Computed values

As1 Fe3 Pt3 Sb2 in P-6; PBE; ΔH_f: 0.1 eV atom⁻¹
S2 Sc1 Tl1 in P6_3/mmc, Ca replacing Tl (Ca_Tl), 1 out of 8; AM05 (remark: doubtful: it includes the strain energy of another functional's geometry); ΔE_sub: -1.9 eV
Ge1 Si1 Ti2(010) surface in P2_1/m, t_film = 9.1 Å; r2SCAN; density of electronic states g(E) within roughly 0.2 eV on either side of the Fermi level: 0.458 states/eV per atom
Ga3AsSb2 in I-4m2, (100) surface, 8.4 Å film; rSCAN; EA: 4.1 eV
hexagonal NiSe in P63/mmc, (10-10) surface, 9.5 Å film; PET-OMat-S (machine-learned potential); surface energy per unit area: 0.4 J/m²
Al2 Ga3 In1 N6 in Cm, neutral Al monovacancy (V_Al) (site 1 of 2), vs. pure elements, 36 atoms/cell; PBE+D3 (remark: doubtful: it includes the strain energy of another functional's geometry); formation energy E_f: 9.1 eV
Cd1 Mn1 Te2 in Cmmm, I replacing Te (I_Te) (next to 4 Cd and 2 Mn), 1 out of 16; PBE; cell length a: 8.476 Å; lattice constant b: 12.01 Å; c: 4.232 Å; average distance from the dopant site to its 6 nearest neighbors: 3.140 Å; volume change per atom: 1.103 %
beta-MoTe2; WC; computed band gap E_g: 0.0 eV [expt.: MoTe2 (P21/m): band gap = 0.01 eV (film, 1 layer, Arrhenius fit of resistance near charge neutrality)]
Ag3 Cl4 Cu1 in P-43m; revPBE; atomic volume: 26 Å³ per atom
Al2 N6 Sc3 Y1 in P3m1, neutral Y monovacancy (V_Y), vs. pure elements, 48 atoms/cell; PBE; formation energy E_f: 6.9 eV
In2 S1 Te1, 2D sheet; r2SCAN (remark: doubtful); ionization energy: 5.9 eV
hawleyite (CdS), (110) surface, t_film = 16.7 Å; PBE; average nearest-neighbor distance: 2.526 Å; film thickness (nucleus to nucleus): 14.95 Å; shortest interatomic distance d_min: 2.478 Å
Br2 Cd1 I2 Mg1 in Pmm2; PBE+D3(BJ); cell length a: 4.222 Å; lattice constant b: 4.231 Å; c: 12.02 Å
Al2 Mo1 in Cmmm; SevenNet-l3i5 (machine-learned potential) (remark: without LO-TO splitting); highest Γ-point phonon frequency: 366 cm⁻¹
I2 S1 Sb2 Se1 in Pmc2_1, 2D sheet, 2L; PBE+D3(BJ); average nearest-neighbor distance: 2.757 Å; thickness d from the bottommost to the topmost atom: 21.77 Å; average layer spacing d_avg: 10.19 Å
CoPtNi2Si4 in P21/m, (100) surface, 7.7 Å film; r2SCAN+rVV10 (remark: doubtful: it includes the strain energy of another functional's geometry); surface energy per unit area: 2.0 J/m²
O2 Si1, thin (110)-oriented layer, thickness ≈ 12 Å; PBE; ionization energy: 8.0 eV
MoAs2 in C2/m, (100) surface, 7.9 Å film; PBEsol; average nearest-neighbor distance: 2.549 Å; film thickness (nucleus to nucleus): 6.164 Å; shortest interatomic distance d_min: 2.506 Å
wurtzite AlAs, neutral H interstitial (H_i), 36-atom host supercell; LDA (remark: doubtful); total spin magnetic moment of the cell: 0.226 μB; maximum local spin moment: 0.017 μB
Al4 Ge1 O8(001) surface in C2/m, t_film = 7.6 Å; PBE+D3 (remark: doubtful: it includes the strain energy of another functional's geometry); surface energy per unit area: 1.8 J/m²
Mg3HgTe4 in P-43m; PBEsol; mixing energy relative to MgTe and HgTe in the F-43m structure: 8.371 meV/atom
rutile TiO2 in P42/mnm; HSEsol; computed band gap E_g: 3.3 eV [expt.: band gap = 3.0 eV (rutile, direct)]
As3 Cd4 Rb1 in R-3m, P replacing As (P_As) (8-fold site), 1 out of 12; MACE-MPA-0 (machine-learned potential); ΔE_sub: 0.3 eV
SnSiO4 in Cmmm, neutral Sn vacancy, 24-atom cell; r2SCAN (remark: doubtful: the moment doesn't fit the electron count, so bands are partly filled on this k-mesh); total spin magnetic moment of the cell: 1.833 μB; maximum local spin moment: 0.226 μB
Cu, neutral O interstitial (O_i), vs. pure elements, 27 atoms/cell; PBE (remark: doubtful: it includes the strain energy of another functional's geometry); formation energy E_f: 1.0 eV
Bi3 Sb1 Te6 in Cm; PBEsol+D3(BJ); atomic volume: 32 Å³ per atom
Cs2 I6 Sn1(111) surface in Fm-3m, t_film = 20.9 Å; PBE0@PBE; ionization energy: 6.8 eV [expt.: Cs2 I6 Sn1 (Fm-3m): ionisation energy = 5.94 eV (powder, 300 K, UPS)]
HfTeS2 in P21/m; r2SCAN+rVV10; density of electronic states g(E) within roughly 0.2 eV on either side of the Fermi level: 0.037 states/eV per atom
hcp Au in P63/mmc, In substituting for Au, 1 in 36; PBEsol; cell length a: 2.871 Å; c: 4.789 Å; average distance from the dopant site to its 12 nearest neighbors: 2.898 Å; volume change per atom: 0.344 %
Co1 Ni1 in R-3m; PBEsol; cell length a: 2.439 Å; c: 12.05 Å; crystal density: 9.437 g/cc; average nearest-neighbor distance: 2.439 Å; shortest interatomic distance d_min: 2.439 Å
cubic Laves phase HfFe2, Mn replacing Fe (Mn_Fe), 1 out of 16; PBE; ΔE_sub: 0.2 eV
CdI2-type MgI2, 2D sheet, 2L; LDA; orientationally averaged effective hole mass (harmonic average): 1.190 m_0